First-principles data

[r2SCAN] Gd1 H6 Ir1 (space group R-3m, No. 166): volume = 8.5 Å³ per atom
[r2SCAN+rVV10] Al1 Nb4 Te8 (space group R3m, No. 160): volume = 27.1 Å³ per atom
[r2SCAN+rVV10] Mg3Sb2 (space group Fdd2): volume = 28.6 Å³ per atom [measured: Mg3Sb2 (P-3m1): volume 26.18 Å³/atom (diffraction)]
[r2SCAN+rVV10] C12H6F4 (space group P-1): volume = 10.2 Å³ per atom [measured: volume 11.05 Å³/atom (150 K, diffraction)]
[r2SCAN] Mg1 Sc4 (space group I4/m, No. 87): volume = 24.7 Å³ per atom
[r2SCAN] Cu2 La3 Lu1 O8 (space group P4mm, No. 99): volume = 13.7 Å³ per atom
[r2SCAN+U] Ba2NpCmO6 (space group C2/m): volume = 17.0 Å³ per atom
[r2SCAN] U2Np3NbN6 (space group C2/m): volume = 13.9 Å³ per atom
[r2SCAN] Be2 Hf2 Tl1 (space group Cmmm, No. 65): volume = 16.4 Å³ per atom
[r2SCAN] Ga3 Nb2 Rh1 (space group P63/mmc, No. 194): volume = 15.2 Å³ per atom
[r2SCAN+U] AgNiPuO6 (space group P-31c): volume = 12.1 Å³ per atom
[r2SCAN] Mg1 Nd2 O6 Pt1 (space group P21/c, No. 14): volume = 12.2 Å³ per atom
[r2SCAN+U] Cr1 O5 P1 Zn1 (space group C2/c, No. 15): volume = 11.2 Å³ per atom
[r2SCAN] Au1 Cu6 Pd5 (space group Cmmm, No. 65): volume = 13.4 Å³ per atom
[r2SCAN+U+rVV10] C8H16Mn3N6O16 (space group P-1, No. 2): volume = 9.7 Å³ per atom
[r2SCAN+rVV10] Cl4 Mo1 O1 (space group P-1, No. 2): volume = 23.3 Å³ per atom
[r2SCAN] Ag5 Sn1 Sr6 (space group Cmmm, No. 65): volume = 30.3 Å³ per atom
[r2SCAN] Ag1 Au1 (space group Pmmn, No. 59): volume = 17.4 Å³ per atom
[r2SCAN] Cr3FePd12 (space group P4/mmm): volume = 14.7 Å³ per atom
[r2SCAN] Ba3CoN2F (space group P4/mmm): volume = 21.4 Å³ per atom
[r2SCAN+rVV10] LiBr7 (space group P-1): volume = 30.4 Å³ per atom
[r2SCAN+rVV10] Ba3As4O (space group P21/c): volume = 28.3 Å³ per atom
[r2SCAN+rVV10] Cs3 Rb3 Se4 Te2 (space group P-62m, No. 189): volume = 43.9 Å³ per atom
[r2SCAN+rVV10] Bi1 Na1 Se3 Sr1 (space group P21/m, No. 11): volume = 28.0 Å³ per atom
[r2SCAN+rVV10] Ag1 Bi2 Cl8 (space group P-1, No. 2): volume = 30.0 Å³ per atom
[r2SCAN] Ag1 Y2 Zn7 (space group P-4m2, No. 115): volume = 18.1 Å³ per atom
[r2SCAN] Ruddlesden–Popper La2Ag2Ti3O10: volume = 12.5 Å³ per atom [measured: volume 12.43 Å³/atom (diffraction)]
[r2SCAN+U] F6 Fe1 Tl3 (space group P21/c, No. 14): volume = 18.1 Å³ per atom
[r2SCAN+rVV10] C15H15Br2NO4 (space group P-1, No. 2): volume = 10.7 Å³ per atom
[r2SCAN] Am1 K1 Mo2 O8 (space group C2/c, No. 15): volume = 13.8 Å³ per atom
[r2SCAN] Al3 Cu2 Hf1 Ir1 Zr2 (space group Amm2, No. 38): volume = 16.7 Å³ per atom
[r2SCAN+U+rVV10] AgMn3I8 (space group C2/m): volume = 33.6 Å³ per atom